Computed values

Within EAM (force field), L10 CuNi is found to have a V/N of 11 Å^3/atom. Fe2PtNi9 intermetallic (Cmmm, No. 65) (-1.6% uniaxial strain along [100]) was studied in PET-OMat-S (machine-learned potential), where its V/N equals 11 Å^3/atom. Within PW91, the strontium aluminum lead oxide SrAl2PbO6 (P4/mmm, No. 123) (at 16 GPa) is found to have a V/N of 10 Å^3/atom. As2Cl2VW (P-6m2, No. 187) was studied in PBE+D3(BJ), where its V/N equals 17 Å^3/atom. Within EAM (force field), Ti3Pt2CuAl6 intermetallic (Imm2, No. 44) is found to have a V/N of 16 Å^3/atom. the hafnium tungsten titanium oxide HfWTiO6 (Imm2, No. 44) was studied in PBE, where its V/N equals 10 Å^3/atom. Within PBE, CsYTi2O6 (P4/mmm) is found to have a V/N of 12 Å^3/atom. Within PBEsol, Hf5Si3 (P63/mcm) is found to have a V/N of 18 Å^3/atom. Within MACE-MPA-0+D3(BJ) (machine-learned potential), Ge4In2O11 (P-1, No. 2) is found to have a V/N of 16 Å^3/atom. Within LDA, YInN2 (P4/mmm) is found to have a V/N of 13 Å^3/atom. the hafnium tin oxide HfSnO4 (Cmmm, No. 65) was studied in AM05, where its V/N equals 12 Å^3/atom. wurtzite beryllium selenide (P6_3mc, No. 186) was studied in PBEsol, where its V/N equals 17 Å^3/atom. the magnesium vanadium oxide MgV2O4 (I4_1/a, No. 88) was studied in PBE+U, where its V/N equals 11 Å^3/atom. Experimentally, MgV2O4 (Fd-3m) has a volume of 10.66 Å³/atom (diffraction). Within revPBE, the platinum germanide Pt2Ge (P6_3/mmc, No. 194) is found to have a V/N of 16 Å^3/atom. Within MACE-MPA-0 (machine-learned potential), L10 FeNi (started as P4/mmm) is found to have a V/N of 11 Å^3/atom. As measured, it has a volume of 11.49 Å³/atom (diffraction). Within PBE, NaLaSn2O6 (I-42m) is found to have a V/N of 14 Å^3/atom.